Calculated properties

SrCa3S4 (space group #221) was studied in PET-MAD-S 1.6 (machine-learned potential), where its mean lattice thermal conductivity at 300 K equals 11.04 W/(m K) and its mean lattice thermal conductivity at 300 K with a single isotope of each element equals 11.30 W/(m K).
Within PET-OMat-S (machine-learned potential), half-Heusler LiMgAs is found to have a mean lattice thermal conductivity at 300 K of 8.686 W/(m K) and a mean lattice thermal conductivity at 300 K with a single isotope of each element of 8.849 W/(m K).
Within PBEsol, MgZn3O4 (space group #221) is found to have a mean lattice thermal conductivity at 300 K of 11.94 W/(m K) and a mean lattice thermal conductivity at 300 K with a single isotope of each element of 12.10 W/(m K).
Within PET-OMat-S (machine-learned potential), AlGa3P4 (space group #121) is found to have a mean lattice thermal conductivity at 300 K of 45.52 W/(m K), a lattice thermal conductivity across the c axis at 300 K of 46.81 W/(m K), a lattice thermal conductivity along the c axis at 300 K of 42.95 W/(m K) and a mean lattice thermal conductivity at 300 K with a single isotope of each element of 46.64 W/(m K).
wurtzite AlP (space group P63mc) was studied in PET-OMAD-S (machine-learned potential), where its mean lattice thermal conductivity at 300 K equals 73.19 W/(m K), its lattice thermal conductivity across the c axis at 300 K equals 75.38 W/(m K), its lattice thermal conductivity along the c axis at 300 K equals 68.83 W/(m K) and its mean lattice thermal conductivity at 300 K with a single isotope of each element equals 73.19 W/(m K). Experimentally, AlP (F-43m) has a thermal conductivity of 0.9 W/(cm K), or 90 W/(m K) (300 K). Experimentally, AlP (cubic, F-43m) has a thermal conductivity of 92 W/(m K). Experimentally, AlP (sphalerite, F-43m) has a thermal conductivity of 92 W/(m K) (300 K).
Within PET-OMat-S (machine-learned potential), InP (indium monophosphide) (under uniaxial strain of -0.75% in the [001] direction) is found to have a mean lattice thermal conductivity at 300 K of 66.39 W/(m K), a lattice thermal conductivity across the c axis at 300 K of 65.53 W/(m K), a lattice thermal conductivity along the c axis at 300 K of 68.12 W/(m K) and a mean lattice thermal conductivity at 300 K with a single isotope of each element of 66.97 W/(m K). In the lab, InP (zincblende, F-43m) shows a thermal conductivity of 0.67 W/(cm K) (300 K, n-type, 7e15 to 2e17 cm-3, macrocrystalline). In the lab, unstrained InP (cubic, F-43m) shows a thermal conductivity of 68 W/(m K) (300 K).
Within PET-OMAD-S+D3(BJ) (machine-learned potential), CaMg2Sb2 (space group #164) is found to have a mean lattice thermal conductivity at 300 K of 6.250 W/(m K), a lattice thermal conductivity across the c axis at 300 K of 6.129 W/(m K), a lattice thermal conductivity along the c axis at 300 K of 6.493 W/(m K) and a mean lattice thermal conductivity at 300 K with a single isotope of each element of 6.326 W/(m K). Experiment gives it a thermal conductivity of 4.55 W/(m K) (polycrystal, 295 K, laser flash).
Within PET-OMAD-S (machine-learned potential), rhombohedral potassium metaniobate (space group #160) (at a pressure of 4 GPa) is found to have a mean lattice thermal conductivity at 300 K of 10.10 W/(m K), a lattice thermal conductivity across the c axis at 300 K of 10.02 W/(m K), a lattice thermal conductivity along the c axis at 300 K of 10.25 W/(m K) and a mean lattice thermal conductivity at 300 K with a single isotope of each element of 10.15 W/(m K). In the lab, KNbO3 (orthorhombic, Amm2) at ambient pressure shows a thermal conductivity of 4 W/(m K).
GaAl2N3 (space group #119) was studied in PET-OMAD-S (machine-learned potential), where its mean lattice thermal conductivity at 300 K equals 108.8 W/(m K), its lattice thermal conductivity across the c axis at 300 K equals 127.9 W/(m K) and its mean lattice thermal conductivity at 300 K with a single isotope of each element equals 113.9 W/(m K).
Within PET-MAD-S 1.6 (machine-learned potential), delafossite ScCuO2 (space group R-3m) is found to have a mean lattice thermal conductivity at 300 K of 26.79 W/(m K), a lattice thermal conductivity across the c axis at 300 K of 20.56 W/(m K), a lattice thermal conductivity along the c axis at 300 K of 39.26 W/(m K) and a mean lattice thermal conductivity at 300 K with a single isotope of each element of 27.37 W/(m K).
Within PET-OMat-S (machine-learned potential), antifluorite dirubidium sulfide (biaxial ε_∥ = +1.2%, (110) plane) is found to have a mean lattice thermal conductivity at 300 K of 1.682 W/(m K) and a mean lattice thermal conductivity at 300 K with a single isotope of each element of 1.689 W/(m K).
La2S3 (dilanthanum trisulfide) (space group #164) was studied in PET-OMat-S (machine-learned potential), where its mean lattice thermal conductivity at 300 K equals 1.860 W/(m K), its lattice thermal conductivity across the c axis at 300 K equals 1.721 W/(m K), its lattice thermal conductivity along the c axis at 300 K equals 2.139 W/(m K) and its mean lattice thermal conductivity at 300 K with a single isotope of each element equals 1.863 W/(m K). Experiment gives La2S3 (phase not stated) a thermal conductivity of 2.3 W/(m K) (293 K). Experiment gives La2S3 (γ, Th3P4-defect structure, I-43d) a thermal conductivity of 2.3 W/(m K).